DFT results

Cl6 K2 V1 [I4/mmm] / r2SCAN+U / calculated smallest direct gap 0.93 eV
Cl3 La1 N1 Y1 [P21/m] / HSE06 / calculated smallest direct gap 3.61 eV / density 3.93 g/cm3 / energy above the convex hull of competing phases 53 meV/atom
Al1 B1 S3 [C2/c] / HSEsol / calculated smallest direct gap 1.82 eV / density 2.94 g/cm3 / energy above the convex hull of competing phases 82 meV/atom
dicopper tin trisulfide (Cu2SnS3) [P1] / HSE06 / calculated smallest direct gap 0.40 eV
TlIO3 [R3m] / r2SCANh / calculated smallest direct gap 3.88 eV / calculated band gap including spin-orbit coupling 3.67 eV / density 6.79 g/cm3 / energy above the convex hull of competing phases -6 meV/atom [observed: density = 6.8 g/cm³ (trigonal)]
hexagonal holmium oxide / HSE06 (remark: 4f levels left out) / calculated smallest direct gap 6.10 eV [observed: Ho2O3 (Ia-3): band gap = 5.42 eV]
calcium diazenide (CaN2) [Pa-3] / r2SCAN+rVV10 / calculated smallest direct gap 1.27 eV
palmierite-type strontium orthovanadate / r²SCAN / calculated smallest direct gap 4.25 eV [observed: band gap = 3.75 eV (powder, UV-vis diffuse reflectance)]
Cs1 I6 Rb1 Tc2 [Fm-3m] / HSE06 / calculated smallest direct gap 2.31 eV
F6 In1 Na1 Tl2 [Fm-3m] / PBE0 / calculated smallest direct gap 6.30 eV / density 6.53 g/cm3 / energy above the convex hull of competing phases -20 meV/atom
B1 La3 N4 [Pna21] / r²SCAN / calculated smallest direct gap 0.85 eV
O6 Sn1 Sr2 Ti1 [Fm-3m] / r2SCANh / calculated smallest direct gap 4.54 eV / density 5.80 g/cm3 / energy above the convex hull of competing phases 15 meV/atom
F1 Mg1 Na1 O4 S1 [C2/c] / HSE06 / calculated smallest direct gap 7.78 eV / density 2.90 g/cm3 / energy above the convex hull of competing phases -6 meV/atom
potassium tetraperoxovanadate (K3V(O2)4) [I-42m] / HSE06 / calculated smallest direct gap 3.24 eV
Ca2 Co1 Ni1 O6 [P21/c] / r²SCAN / calculated smallest direct gap 0.17 eV
Bi1 Br2 I4 Mo1 [C2] / HSE06 / calculated smallest direct gap 3.01 eV
C4 Ca3 N2 [P1] / r²SCAN / calculated smallest direct gap 2.78 eV
lithium peroxide (Li2O2) [P-6m2] / PBE0 / calculated smallest direct gap 5.50 eV / density 2.32 g/cm3 [observed: Li2O2 (P63/mmc): optical gap = 3.0 eV (powder, 295 K, UV/Vis diffuse reflectance), density = 2.297 g/cm³]
ilmenite-type TiSnO3 / r2SCANh / calculated smallest direct gap 2.54 eV / density 4.43 g/cm3 / energy above the convex hull of competing phases 19 meV/atom
Cl2O4 [P212121] / HSE06+D3 / calculated smallest direct gap 5.27 eV / density 2.06 g/cm3
ordered NbI3.25Br0.75 [P1] / HSE06 / calculated smallest direct gap 1.25 eV
SrTa2O6 [Pnma] / HSE06 / calculated smallest direct gap 4.91 eV / calculated band gap including spin-orbit coupling 4.89 eV [observed: band gap = 4.4 eV (orthorhombic), band gap = 4.4 eV (powder, diffuse-reflection absorption spectroscopy)]
antifluorite potassium hexabromoplatinate(IV) / HSE06 / calculated smallest direct gap 2.03 eV
Ba1 Cs1 S6 Ta2 [P-3m1] / HSE06 / calculated smallest direct gap 0.90 eV